First-principles data

With r²SCAN, we obtain for ZnScInS3 in Cmcm (remark: has imaginary modes; without LO-TO splitting) a top optical phonon of 344 cm-1.
With r²SCAN, we obtain for monazite LaPO₄ (remark: without LO-TO splitting) a top optical phonon of 1084 cm-1. As measured, LaPO4 (P21/c) has a highest zone-centre phonon of 1092 cm⁻¹ (powder, 295 K, infrared absorption).
With r²SCAN, we obtain for SrSn(PO₄)₂ in C2/m, monoclinic (remark: has imaginary modes; without LO-TO splitting) a top optical phonon of 1202 cm-1.
With r2SCAN+rVV10, we obtain for HgSnS in P3m1, trigonal (remark: without LO-TO splitting) a top optical phonon of 314 cm-1.
Calculations on Fe₁₅Ni in Pm3̄m, cubic with r²SCAN (remark: without LO-TO splitting) yield a top optical phonon of 312 cm-1.
With r²SCAN, we obtain for Ag₂TiSiO₅ in P4/nmm, tetragonal (remark: without LO-TO splitting) a top optical phonon of 962 cm-1.
With r2SCAN+rVV10, we obtain for SrLa2Te4 in I-42d (remark: without LO-TO splitting) a top optical phonon of 136 cm-1.
With r2SCAN+rVV10, we obtain for C₄H₁₄MnN₈O₆ in P1̄, triclinic (remark: without LO-TO splitting) a top optical phonon of 3573 cm-1.